Computed values

We ran rMS-RPBEl on zinc-blende SiSn ((111)-plane biaxial strain: +1.5%) and found that its volume is 28 Å³/atom.
We ran rev-vdW-DF2 on Sb4Te3 [R-3m] and found that its volume is 32 Å³/atom.
We ran LAK on MgNi2Ga [Fm-3m, No. 225] and found that its volume is 13 Å³/atom.
We ran MACE-MPA-0 (machine-learned potential) on Lu6In2O [Fm-3m, No. 225] and found that its volume is 24 Å³/atom.
When MnIrCoAl [F-43m, No. 216] is calculated with GGA-PBEsol, the volume is 12 Å³/atom.
We ran MACE-MPA-0 (machine-learned potential) on Sc3Se2S [Immm, No. 71] and found that its volume is 20 Å³/atom.
We ran EAM (force field) on Ag (silver) [Fm-3m, No. 225] ((110)-plane biaxial strain: -1.5%) and found that its volume is 17 Å³/atom. Measurements on unstrained Ag (Fm-3m) find a volume of 17.05 Å³/atom (293 K, diffraction).
When Mg3MoN3 [Cmcm, No. 63] ((001)-plane biaxial strain: +1.6%) is calculated with r²SCAN-L, the volume is 12 Å³/atom.